Formula  Space group  Case  Method  Remark  Result  experimental value
CdAg2GeSe4  #82  (1 1 0) surface plane  the study of adsorption in HSE06 (starting from r²SCAN+rVV10's structures)  -  hybrid-DFT (HSE06) adsorption energy for *O 2.21 eV; hybrid-DFT (HSE06) adsorption energy for *S 0.67 eV; oxygen adsorption energy minus sulfur adsorption energy with the HSE06 hybrid functional 1.54 eV  -
TaTh2  #140  -  r²SCAN  -  mean atomic volume 28 Å^3/atom  -
B-type Sm2O3  -  -  r²SCAN  4f moments left out  magnetic moment per atom 0.0 μB/atom  -
TeO3  R-3c  -  HSE06  -  computed band gap 2.9 eV  band gap 3.25 eV (VF3-type rhombohedral (phase I, beta-TeO3), powder)
Cu5U  #216  -  r²SCAN  -  formation energy 0.0 eV per atom  -
HfZnN2  #156  point defect V_N[0], at the N-rich extreme  r²SCAN  -  defect formation energy 3.5 eV  -
Al7RuNbSi15O42(O2)3  P1  -  r²SCAN+rVV10  -  formation energy -2.8 eV per atom  -
YNbN2  P63/mmc  -  HSEsol  -  computed band gap 0.1 eV  -